Calculated properties

orthorhombic Au3CuV2Nb4 in #38 by DFT-PBEsol (remark: doubtful: it relaxed to a cell whose proportions differ from the given one's by over 8%) → volume 16 A^3/atom
rhombohedral SnPb2Cd2S5 in #160 by DFT-PBEsol (remark: doubtful) → direction-averaged optical dielectric constant 15.58, orientationally averaged refractive index in the long-wavelength limit 3.947
monoclinic PbSnHf2O8 in #5 by DFT-PBEsol → m_e* 0.40 mₑ
trigonal MoHfSi2C4 in #156 by HISS → calculated VBM–CBM gap 0.0 eV
Hf2MnN in Cmcm by PET-OMat-S (machine-learned potential) (remark: without LO-TO splitting) → highest optical phonon frequency at Γ 495 cm-1
RbK3S2 in P-4m2 by DFT-PBEsol → elastic stiffness constant C13 11.69 GPa, elastic stiffness constant C33 34.63 GPa, elastic stiffness constant C44 7.78 GPa, Poisson's ratio ν_H in the Hill approximation 0.295, polycrystalline longitudinal sound velocity 3.827 km s⁻¹, aggregate shear-wave velocity V_S 2.062 km s⁻¹
monoclinic SbNO in #9, +1% (001) biaxial strain by DFT (r2SCAN) → static dielectric constant 7
orthorhombic TaBa2CsO5 in #71, fixed RbBa2TaO5 cell by DD-RSH-CAM → calculated smallest valence-to-conduction band gap at the same k-point 6.011 eV
hexagonal Mn2Ni3Y in #191 by hybrid DFT (HSE06) → lowest Γ-point phonon frequency excluding acoustic modes (imaginary reported as negative) -29.73 cm-1
MgO in Fm-3m, +2% uniaxial strain along [001] by DFT (r2SCAN) → volume 9 A^3/atom [experimental value: unstrained MgO (Fm-3m): volume = 9.34 Å³/atom (296 K, diffraction)]
EuGe2-type calcium disilicide in #164 by PET-OMAD-S (machine-learned potential) → volume 21 A^3/atom [experimental value: volume = 22.25 Å³/atom (diffraction)]
monoclinic InAgCu3 in #8, pressure: 20 GPa by DFT (r2SCAN) → length of lattice vector a 7.602 Å, b 3.988 Å, c-axis length 5.273 Å, mass per unit volume 10.64 g/cm³, average nearest-neighbour interatomic distance 2.482 Å, shortest Cu–X distance (X in the first shell) 2.428 Å
InAlSb2 in C222 by DFT (LDA) → mean density of states in a window of roughly ±0.2 eV centred on E_F 0.382 states/eV per atom, average v_F 9.917 10⁵ m/s
Ta2PtPd in Cmmm by optB88-vdW → lowest Γ-point phonon frequency excluding acoustic modes (imaginary reported as negative) 61.86 cm-1
La4InAgS8 in F-43m by DFT (r2SCAN) → volume 29 A^3/atom
cubic Hf4P in #221 by MACE-MPA-0 (machine-learned potential) → volume 22 A^3/atom